Formula & Space group & System & Method & Remark & Calculated minimum vertical band gap [eV] & measured \\
\hline
rock-salt scandium nitride & - & (001) face, 4.5 Å film & DFT (PBE) & - & 0.436 & bulk ScN (rock-salt, Fm-3m): smallest direct gap = 2.1 eV \\
zinc-blende aluminum antimonide & - & - & HSE06@PBE & - & 2.135 & smallest direct gap = 2.21 eV (298 K) \\
orthorhombic Pb₃S₂Se & No. 71 & - & DFT-LDA & doubtful: the gap is so narrow that the bands may be crossed or inverted & 0.108 & - \\
tetragonal Zn₃STe₂ & No. 119 & (100) face, 4.2 Å film & DFT (PBEsol) & - & 1.753 & - \\
rock-salt magnesium oxide & - & - & HSE06+D3(BJ) & - & 6.152 & band gap = 7.77 eV \\
rhombohedral Bi₂SSe₂ & No. 166 & - & r2SCAN+rVV10 & - & 0.359 & - \\
monoclinic ScCu₃In₂O₆ & No. 12 & - & hybrid DFT (HSE06) & - & 2.424 & - \\
PbSnO2 & P4/nmm & sheet, 1 layer & PBE0@PBE & - & 4.240 & - \\
tetragonal BiCuSeO & No. 129 & - & hybrid DFT (HSE06) & - & 1.200 & - \\
Mg3SSe2 & P3m1 & - & HSE06@PBE & - & 3.499 & - \\
trigonal Pb₃STe₂ & No. 164 & (10-10) face, 7.8 Å film & DFT (PBE) & - & 0.638 & - \\
WMoSe4 & C2/m & sheet, 2 layers & optB88-vdW & - & 1.332 & bulk WMoSe4 (alloy, P63/mmc): smallest direct gap = 1.56 eV (optical absorption at room temperature) \\